DFT results

According to DFT-r2SCAN, Au1 La2 Pt2(101) surface [P4/mbm] (film 12.1 angstroms in thickness) (remark: doubtful) has a density of states within about 0.2 eV of the Fermi level of 0.575 states/eV per atom. According to DFT-PBEsol, In2 Ta1 Ti3(110) surface [P4/mmm] (film 4.6 angstroms in thickness) has a density of states within about 0.2 eV of the Fermi level of 1.522 states/eV per atom. According to DFT-HSE06, As1 S1 Th1(100) surface [P4/nmm] (film 6.0 angstroms in thickness) has a density of states within about 0.2 eV of the Fermi level of 0.304 states/eV per atom. At the mBEEF level, O6 Pt1 Ra2 Sr1 [Fm-3m] shows a density of states within about 0.2 eV of the Fermi level of 1.054 states/eV per atom. According to BEEF-vdW, a (10-10)-oriented slab of Mn3 Sn1 (thickness t ≈ 9 Å) has a density of states within about 0.2 eV of the Fermi level of 1.206 states/eV per atom, a spin polarisation near the Fermi level of 21.12 % and a largest spin moment on one atom of 2.192 μB. At the DFT-HSE06 level, Cu6 In1 Sn1(11-20) surface [P-6m2] (film 10.9 angstroms in thickness) shows a density of states within about 0.2 eV of the Fermi level of 0.275 states/eV per atom. At the DFT-PBEsol level, ordered Hf0.75Zr0.25C(110) surface [P4/mmm] (film 9.2 angstroms in thickness) shows a density of states within about 0.2 eV of the Fermi level of 0.179 states/eV per atom. At the HSEsol level, Mn1 Sn2 Te4 [C2/m] shows a density of states within about 0.2 eV of the Fermi level of 0.291 states/eV per atom, a spin polarisation near the Fermi level of 2.34 % and a largest spin moment on one atom of 4.292 μB. At the DFT-r2SCAN level, V2 W1(10-10) surface [P63/mmc] (film 12.7 angstroms in thickness) shows a density of states within about 0.2 eV of the Fermi level of 0.852 states/eV per atom. According to rMS-RPBEl, Pt4 Rh4 W1(110) surface [I4/mmm] (film 11.5 angstroms in thickness) has a density of states within about 0.2 eV of the Fermi level of 0.975 states/eV per atom. According to DFT (LDA), C1 Ga1 Ti3(100) surface [P4/mbm] (film 11.6 angstroms in thickness) has a density of states within about 0.2 eV of the Fermi level of 0.895 states/eV per atom. According to BEEF-vdW, Al2 La1 Ni1 Rh1 [P4/nmm] has a density of states within about 0.2 eV of the Fermi level of 0.645 states/eV per atom. According to r2SCAN+SOC, Cu5 Rh1(100) surface [Cmmm] (film 5.5 angstroms in thickness) has a density of states within about 0.2 eV of the Fermi level of 0.742 states/eV per atom. At the DFT-HSE06 level, a (010)-oriented slab of Sn1 Ta5 (thickness ≈ 14 Å, indexed as {110} in the underlying cubic cell, Nb substituted for the outermost Ta) shows a density of states within about 0.2 eV of the Fermi level of 0.658 states/eV per atom. According to r2SCAN+D3(BJ)-ATM, hafnium disilicide(11-20) surface [P6222] (film 10.6 angstroms in thickness) has a density of states within about 0.2 eV of the Fermi level of 0.471 states/eV per atom. Experimentally, Co1 Ni1 (alloy, Fm-3m) has an ordered moment of 1.8 μB (for Co, neutron diffuse scattering). At the DFT-PBEsol level, Co1 Ni1 [Pnma] shows a density of states within about 0.2 eV of the Fermi level of 1.026 states/eV per atom, a spin polarisation near the Fermi level of -70.67 % and a largest spin moment on one atom of 1.728 μB. At the DFT-PBEsol level, Nb2 Ni1(101) surface [I4/mcm] (film 11.4 angstroms in thickness) shows a density of states within about 0.2 eV of the Fermi level of 1.151 states/eV per atom. According to r2SCAN-L, TiTaNb [I4mm] has a density of states within about 0.2 eV of the Fermi level of 1.856 states/eV per atom and a mean Fermi velocity of 3.076 10⁵ m/s. At the r2SCAN+D3(BJ)+SOC level, Al1 Pt2 Y1 [R-3m] shows a density of states within about 0.2 eV of the Fermi level of 0.451 states/eV per atom and a mean Fermi velocity of 6.051 10⁵ m/s. According to DFT-HSE06, C2 In1 Sn1 Y4 [P-6m2] has a density of states within about 0.2 eV of the Fermi level of 0.242 states/eV per atom. According to BEEF-vdW, In1 Nb2 Ru3(110) surface [P4/mmm] (film 4.5 angstroms in thickness) has a density of states within about 0.2 eV of the Fermi level of 0.847 states/eV per atom. According to LDA+U, SrPuO4 [R-3m] (remark: doubtful) has a density of states within about 0.2 eV of the Fermi level of 0.280 states/eV per atom and a spin polarisation near the Fermi level of 100 %. According to DFT-PBEsol, the (100) surface of RuCo2Cu [I-4m2] (3.5 Å film) has a density of states within about 0.2 eV of the Fermi level of 1.375 states/eV per atom, a spin polarisation near the Fermi level of -14.52 % and a largest spin moment on one atom of 1.769 μB. According to DFT (LDA), Nb5 Pd1 Ru6(001) surface [Immm] (film 19.1 angstroms in thickness) has a density of states within about 0.2 eV of the Fermi level of 0.724 states/eV per atom.